Simulation summary

CsBaCl3 (P4/mbm) | HSE06 | heat of formation -2.48 eV atom⁻¹
Cu2GeS3 (Imm2) | r2SCAN | heat of formation -0.43 eV atom⁻¹ [observed: Cu2GeS3 (Cc): formation enthalpy = -214 kJ/mol, or -0.369 eV per atom (by electromotive force measurements)]
InGa2N2Sb (Cm) | r2SCAN+rVV10+SOC | heat of formation -0.09 eV atom⁻¹
CsNaCdSnS4 (I-4) | HSE06 | heat of formation -0.93 eV atom⁻¹
lanthanum cobalt germanide (La2CoGe) (R3m) | r2SCAN+rVV10 | heat of formation -0.40 eV atom⁻¹
yttrium oxide (YO2) (C2/m) | MS2 (remark: doubtful: it includes the strain energy of another functional's geometry) | heat of formation -3.21 eV atom⁻¹
titanium vanadium tin oxide (TiVSn2O8) (Immm) | AM05 (remark: doubtful: it includes the strain energy of another functional's geometry) | heat of formation -2.18 eV atom⁻¹
Al3GaN2As2 (Amm2) | vdW-DF2 | heat of formation -0.56 eV atom⁻¹
Ga2SSe2 (I4_1md) | vdW-DF3-opt2 (remark: doubtful: it includes the strain energy of another functional's geometry) | heat of formation -0.59 eV atom⁻¹
K3VS2Se2 (Cmm2) | r2SCAN | heat of formation -1.23 eV atom⁻¹
TaNb3SbN3 (Cm) | PET-OMAD-S (machine-learned potential) | heat of formation -0.70 eV atom⁻¹
lanthanum bismuth selenide (La3BiSe3) (C2/m) | PBEsol | heat of formation -1.63 eV atom⁻¹
PbSi4C (Imm2) | HSE06 | heat of formation 0.55 eV atom⁻¹
intermetallic Ca2Pd3Zn (R-3m) | LDA | heat of formation -0.75 eV atom⁻¹
Na2CdSiSeTe3 (Cm) | r2SCAN+rVV10+SOC | heat of formation -0.63 eV atom⁻¹
calcium indium germanide (CaIn2Ge2) (P-3m1) | PET-OMAD-S (machine-learned potential) | heat of formation -0.30 eV atom⁻¹